{"formula": "tetragonal LaZnIn2", "sg": "P4/mmm", "xc": "DFT-PBEsol", "cell volume per atom [A^3/atom]": 24.3}
{"formula": "orthorhombic V2MoO8", "sg": "Cmm2", "xc": "CHGNet 0.3.0 (machine-learned potential)", "cell volume per atom [A^3/atom]": 13.7, "observed": "volume 13.18 Å³/atom (diffraction)"}
{"formula": "orthorhombic ordered Sn0.6Si0.4", "sg": "Imm2", "xc": "HISS", "cell volume per atom [A^3/atom]": 28.0}
{"formula": "tetragonal Sr2NbO4", "sg": "I4/mmm", "case": "-1% [110] uniaxial strain", "xc": "OFR2", "cell volume per atom [A^3/atom]": 14.4}
{"formula": "monoclinic BaSe3", "sg": "C2/m", "xc": "mBEEF", "cell volume per atom [A^3/atom]": 30.3, "observed": "BaSe3 (P-421m): volume 28.15 Å³/atom (diffraction)"}
{"formula": "trigonal AlBN2", "sg": "P3m1", "case": "P = 6 GPa", "xc": "DFT (r2SCAN)", "cell volume per atom [A^3/atom]": 8.0}
{"formula": "tetragonal Ti3NiRh2", "sg": "P4/mmm", "xc": "DFT (LDA)", "cell volume per atom [A^3/atom]": 13.6}
{"formula": "monoclinic In5P2As2Sb", "sg": "Cm", "xc": "DFT (r2SCAN)", "cell volume per atom [A^3/atom]": 28.6}
{"formula": "Mn4Pd3Pt", "sg": "P4/mmm", "xc": "DFT (r2SCAN)", "remark": "not the ground state", "cell volume per atom [A^3/atom]": 15.0}
{"formula": "HfZrVN2", "sg": "R3m", "xc": "MS0", "cell volume per atom [A^3/atom]": 12.5}
{"formula": "TiNiSi4", "sg": "R-3m", "xc": "DFT (r2SCAN)", "cell volume per atom [A^3/atom]": 14.6}
{"formula": "orthorhombic AlAsO4", "sg": "Cmmm", "xc": "OFR2", "cell volume per atom [A^3/atom]": 9.1, "observed": "AlAsO4 (P3121): volume 13.61 Å³/atom (173 K, diffraction)"}